Calculated properties

According to r2SCAN, YGeRuO6 in P312 has a ρ_calc of 5.58 g/cm^3, an energy above the convex hull of competing phases of -9 meV atom⁻¹ and a cohesive energy of 5.64 eV/atom. According to r²SCAN0, CsPO3 in Pma2 has a formation energy per atom of -2.4 eV/atom. Experiment gives CsPO3 (phase not stated) a formation enthalpy of -296.7 kcal/mol (298 K). According to r²SCAN+U, LiMnO2 in C2/c has a theoretical lowest direct bandgap of 1.62 eV. According to r2SCAN, Rh2NbAl in P4/mmm has a modulus of rigidity (G) of 114 GPa and a Young's modulus of elasticity of 293 GPa. At the a study of an altermagnet's splitting in HSE06 (with r²SCAN's k-mesh correction) level, KCuMoO4(OH) in Pnma (remark: from a coarse k-mesh) shows a HSE06 mean altermagnetic band splitting of 0.007 eV. At the r²SCAN+rVV10 level, MnNb3Se8 in R3m shows a largest local moment of 2.93 μ_B, a saturation magnetization of 0.00 T and an energy gain of the FM state over the most stable alternative spin configuration of -1 meV per magnetic atom. At the r²SCAN+rVV10 level, NiAs-type NiTe in P6_3/mmc shows a formation energy per atom of -0.2 eV/atom. When it is measured, the formation enthalpy is -8.52 kcal/mol (NiAs type, 298 K). At the r2SCAN level, LaPt in Cmcm shows a modulus of rigidity (G) of 22 GPa and a Young's modulus of elasticity of 61 GPa. According to r2SCAN, Nb3CrMn2C in Fd-3m has a ρ_calc of 7.58 g/cm^3, a cohesive energy of 5.49 eV/atom and an electronic density of states at the Fermi level N(EF) of 0.646 per eV per atom. At the r²SCAN+DMFT at 600 K with a fixed double counting level, Mn2Pt2AlSi in P2_1/m (double counting: fixed, kelvin: 600) shows a share of the density of states projected onto magnetic ions at the poorer gap edge in dynamical mean-field theory (0 if there is no gap or a wide band sets it) of 0.00 %. At the HSE06 level, Zr2PNO5F6 in I4_1md shows a theoretical lowest direct bandgap of 2.85 eV and a theoretical E_gap with SO coupling of 2.84 eV. At the r2SCAN level, Sr8Ni4O15 in C2/m shows a formation energy per atom of -2.3 eV/atom. At the PBEsol level, Ti5MoAl2 in P-4m2 shows a formation energy per atom of -0.2 eV/atom. At the r2SCAN level, NbWCo4 in F-43m shows a formation energy per atom of 0.0 eV/atom. According to r2SCAN, TaSn in Imm2 has a ρ_calc of 12.20 g/cm^3, an energy above the convex hull of competing phases of 150 meV atom⁻¹, a cohesive energy of 5.51 eV/atom and an electronic density of states at the Fermi level N(EF) of 0.40 per eV per atom. According to r2SCAN, ZrCo2Zn in Fm-3m has a ρ_calc of 8.19 g/cm^3, an energy above the convex hull of competing phases of 34 meV atom⁻¹, a cohesive energy of 4.38 eV/atom and an electronic density of states at the Fermi level N(EF) of 0.42 per eV per atom. According to r2SCAN, ordered ZrSb0.5P0.5 in P6_3/mmc has a magnetic moment per atom of 0.0 μ_B/atom. At the r2SCAN level, Ba3SrO3 in Pm-3m shows a formation energy per atom of -2.3 eV/atom. According to r2SCAN, ScHf3N5 in P63/mmc has a ρ_calc of 8.91 g/cm^3, an energy above the convex hull of competing phases of 109 meV atom⁻¹ and a cohesive energy of 7.07 eV/atom. At the r2SCAN level, Ti5CrIn2 in I4/mcm shows a K0 of 98 GPa. At the r²SCAN+U level, MgMo4O8 in C2 shows a modulus of rigidity (G) of 33 GPa and a Young's modulus of elasticity of 90 GPa. According to r2SCAN, the (13-41) surface of Sc3HfIrPt3BiSb3 in R3m (remark: may be polar) has an E_surf of 1.6 J/m^2. According to r²SCAN+U, CuRu2O6 in Immm has a K0 of 197 GPa. At the r²SCAN+rVV10 level, BiScSnO5 in Cmc2_1 shows a formation energy per atom of -2.3 eV/atom. At the r²SCAN+rVV10 level, Bi2GaSnTe6 in P-1 shows a formation energy per atom of -0.2 eV/atom. At the r²SCAN0 level, cristobalite-type BPO4 in I-4 shows an average volume per atom of 10 Å³/atom. As measured, it has a volume of 10.38 Å³/atom (diffraction). According to PBE0, K4Fe3GaO8 in Cc has a theoretical electronic band gap of 5.1 eV. According to r2SCAN, Sc6Ir2B in P-62m has a largest local moment of 0.19 μ_B, a saturation magnetization of 0.11 T, an absolute value of the spin polarization at EF of 38 % and an energy gain of the FM state over the most stable alternative spin configuration of 15 meV per magnetic atom. At the revTPSS level, Ti5BAs3 in P6_3/mcm shows a K0 of 159 GPa. At the r2SCAN level, NbV3Cr4Al4 in P4mm shows a ρ_calc of 5.43 g/cm^3, an energy above the convex hull of competing phases of 105 meV atom⁻¹, a cohesive energy of 4.22 eV/atom and an electronic density of states at the Fermi level N(EF) of 0.48 per eV per atom. According to r²SCAN+U, Mn2Au2O5 in P-3m1 has a ρ_calc of 8.99 g/cm^3, an energy above the convex hull of competing phases of 48 meV atom⁻¹ and an electronic density of states at the Fermi level N(EF) of 0.13 per eV per atom. At the r2SCAN level, K2O in Fd-3m shows an electronic contribution to the dielectric constant from r2SCAN of 4.18.